[GGA-PBEsol] Z-phase CrNbN, +4.5% shear strain between [100] and [001] (remark: without LO-TO splitting): highest phonon wavenumber at q = 0 (without LO–TO splitting) = 584 1/cm
[PET-OMAD-S (machine-learned potential)] BeMgGe2P4 (I-4), -1% biaxial strain in the (110) plane (remark: without LO-TO splitting): highest phonon wavenumber at q = 0 (without LO–TO splitting) = 547 1/cm
[GGA-PBEsol] Al2Ga3BP6 (P3m1) (remark: without LO-TO splitting): highest phonon wavenumber at q = 0 (without LO–TO splitting) = 717 1/cm
[GGA-PBEsol] HgCu2SiSe4 (I-42m), -4.5% biaxial strain in the (001) plane (remark: without LO-TO splitting): highest phonon wavenumber at q = 0 (without LO–TO splitting) = 422 1/cm
[GGA-PBEsol] CoIrTiGe (I-4m2) (remark: without LO-TO splitting): highest phonon wavenumber at q = 0 (without LO–TO splitting) = 294 1/cm
[GGA-PBEsol] LiYS2 (I41/amd) (remark: without LO-TO splitting): highest phonon wavenumber at q = 0 (without LO–TO splitting) = 293 1/cm
[r²SCAN] In7PAs6 (R3m), at 2 GPa (remark: without LO-TO splitting): highest phonon wavenumber at q = 0 (without LO–TO splitting) = 328 1/cm
[r²SCAN] anticotunnite Li2O, +1% uniaxial strain along [010] (remark: without LO-TO splitting): highest phonon wavenumber at q = 0 (without LO–TO splitting) = 682 1/cm [expt.: unstrained Li2O (antifluorite, Fm-3m): highest zone-centre phonon 520 cm⁻¹ (powder, Raman spectroscopy)]